Calculated properties

r²SCAN gives ScNbCS (R3m) (-2.4% uniaxial strain along [0001]) an atomic volume of 14.2 Å3/atom.
GGA-PBEsol predicts that PbZnSSe (P4/mmm) has an atomic volume of 22.3 Å3/atom.
MACE-MPA-0 (machine-learned potential) gives Mg4ReGa (F-43m) an atomic volume of 18.3 Å3/atom.
PET-OMAD-S (machine-learned potential) gives AlB2-type yttrium diboride (+0.75% uniaxial strain along [1-100]) an atomic volume of 11.9 Å3/atom. In experiments on unstrained YB2 (P6/mmm), the volume is 12.12 Å³/atom (diffraction).
vdW-DF2 predicts that 6H-ZnSe (P63mc) (started as P63mc) has an atomic volume of 25.0 Å3/atom. In experiments on ZnSe (F-43m), the volume is 22.76 Å³/atom (diffraction).
PET-OMat-S (machine-learned potential) predicts that Ti2V2Si3Ge (Pmmm) has an atomic volume of 14.2 Å3/atom.
GGA-PBE predicts that GeSiO3 (Pm-3m) has an atomic volume of 9.4 Å3/atom.
LDA predicts that Cs2Ge2Cl3Br3 (Cm) (+1.2% biaxial strain in the (001) plane) has an atomic volume of 30.2 Å3/atom.
SevenNet-0 (machine-learned potential) gives Zr2GeO6 (P-3m1) an atomic volume of 10.8 Å3/atom.
SevenNet-l3i5 (machine-learned potential) predicts that TiNiGe2 (Pmn2_1) (-0.75% biaxial strain in the (001) plane) has an atomic volume of 14.6 Å3/atom.
rigid-ion Morse (force field) predicts that BaSrZr2O6 (Imm2) (-1% biaxial strain in the (010) plane) has an atomic volume of 14.3 Å3/atom.
PET-OMAD-S (machine-learned potential) gives GaSc2AlN4 (P2/m) an atomic volume of 10.0 Å3/atom.
GGA-PBE predicts that IrNi2Cu2Al5 (Cm) (+2% biaxial strain in the (001) plane) has an atomic volume of 14.3 Å3/atom.
GGA-PBEsol predicts that In2Ga3SbAs4 (R3m) has an atomic volume of 26.1 Å3/atom.
MACE-MPA-0 (machine-learned potential) gives SnGeO4 (F-43m) an atomic volume of 25.5 Å3/atom.
non-SCC DFTB (tight binding) gives SiO2 (silicon(IV) oxide) (C2) (-1% biaxial strain in the (001) plane) an atomic volume of 16.0 Å3/atom. As measured, unstrained SiO2 (P3121) has a volume of 12.58 Å³/atom (diffraction).
GGA-PBEsol gives GeSiC (P3m1) an atomic volume of 13.7 Å3/atom.
GGA-PBEsol predicts that BaNi2As2 (C2/m) (-1.6% biaxial strain in the (001) plane) has an atomic volume of 18.9 Å3/atom.
r²SCAN gives TiVSi4 (P2/c) (+1% uniaxial strain along [100]) an atomic volume of 13.3 Å3/atom.
GGA-PBEsol gives GeSc2Te4 (I-4m2) an atomic volume of 27.8 Å3/atom.
GGA-PBE predicts that Rb4CoAuC4 (P-3m1) has an atomic volume of 27.1 Å3/atom.
SCAN predicts that buetschliite (K2CaC2O6) (-0.5% biaxial strain in the (0001) plane) has an atomic volume of 13.5 Å3/atom. Measurements on unstrained K2CaC2O6 (R-3m) find a volume of 13.80 Å³/atom (diffraction).
LDA predicts that Cs2YAsSe (P-6m2) (+1% biaxial strain in the (0001) plane) has an atomic volume of 39.9 Å3/atom.
GGA-PBE gives TiN (titanium(III) nitride) (P6_3/mmc) an atomic volume of 9.9 Å3/atom. Experimentally, TiN (Fm-3m) has a volume of 9.49 Å³/atom (diffraction).